Computed values

According to HSE, LuTi2O5Br (space group Cm) has a computed smallest direct band-gap energy E_g,dir of 4.24 eV.
According to HSE, α-TeO2 (space group P41212) has a computed smallest direct band-gap energy E_g,dir of 4.26 eV and a computed band gap with SOC of 4.09 eV. In the lab, it shows a smallest direct gap of 3.79 eV (alpha-TeO2 (paratellurite), powder, diffuse reflectance spectroscopy) and a band gap of 3.58 eV (powder, 295 K, diffuse reflectance).
At the HSE level, orthorhombic BiZnCaSrAs (space group Cmc21) shows a computed smallest direct band-gap energy E_g,dir of 0.48 eV, a crystal density of 5.47 g cm⁻³ and a decomposition energy ΔE_d (compound minus competing phases) of 61 meV/atom.
According to HSE, tetragonal CdB2H8 (space group I41/acd) has a computed smallest direct band-gap energy E_g,dir of 5.55 eV.
At the HSE level, AgI (space group P63/mmc) shows a computed smallest direct band-gap energy E_g,dir of 2.11 eV. In experiments on AgI (wurtzite, P63mc), the band gap is 2.8 eV (300 K).
According to r²SCAN, orthorhombic BeLi2Cl4 (space group Pmn21) has a computed smallest direct band-gap energy E_g,dir of 7.04 eV.
According to r2SCAN+rVV10, Ba2NH (space group P-3m1) has a computed smallest direct band-gap energy E_g,dir of 1.78 eV.
At the HSE level, dolomite-type BaSnB2O6 shows a computed smallest direct band-gap energy E_g,dir of 6.07 eV.
According to HSE, antifluorite Li2S (space group Fm-3m) has a computed smallest direct band-gap energy E_g,dir of 5.39 eV, a crystal density of 1.67 g cm⁻³ and a decomposition energy ΔE_d (compound minus competing phases) of -753 meV/atom. In experiments on it, the density is 1.66 g/cm³ (given as specific gravity).
At the HSE level, hexagonal VTl3O4 (space group P63) shows a computed smallest direct band-gap energy E_g,dir of 3.85 eV.
According to HSE, triclinic ordered ReSe0.75S1.25 (space group P1) has a computed smallest direct band-gap energy E_g,dir of 1.68 eV.
According to HSE, (HF)(ClF) (space group Cmc21) has a computed smallest direct band-gap energy E_g,dir of 4.75 eV.
At the HSE level, trigonal W2ThO8 (space group P-3m1) shows a computed smallest direct band-gap energy E_g,dir of 5.96 eV.
At the r²SCAN level, rhombohedral LiGeCl3 (space group R-3) shows a computed smallest direct band-gap energy E_g,dir of 4.29 eV.
According to HSE, monoclinic MoRbO3F (space group Cm) has a computed smallest direct band-gap energy E_g,dir of 4.57 eV.
At the HSE level, orthorhombic Sc2Pd3Te3 (space group Imm2) shows a computed smallest direct band-gap energy E_g,dir of 1.02 eV.
At the r²SCAN level, orthorhombic CuK2CsSi4 (space group Ama2) shows a computed smallest direct band-gap energy E_g,dir of 1.66 eV.
According to HSE, rhombohedral Sn2SeBr2 (space group R-3m) has a computed smallest direct band-gap energy E_g,dir of 1.21 eV.
At the HSE level, orthorhombic GaSeCl (space group Pnnm) shows a computed smallest direct band-gap energy E_g,dir of 3.51 eV.
At the HSE level, orthorhombic CaNaP (space group Amm2) shows a computed smallest direct band-gap energy E_g,dir of 1.97 eV.
According to HSE, Ag2Cd5In4Se12 (space group I-4) has a computed smallest direct band-gap energy E_g,dir of 1.34 eV.
According to HSE, CsH2AsO4 (space group Fdd2) has a computed smallest direct band-gap energy E_g,dir of 6.06 eV.
According to HSE, orthorhombic SnAl2O4 (space group Ama2) has a computed smallest direct band-gap energy E_g,dir of 4.68 eV.
According to HSE, LaSbF6 (space group Amm2) has a computed smallest direct band-gap energy E_g,dir of 6.13 eV.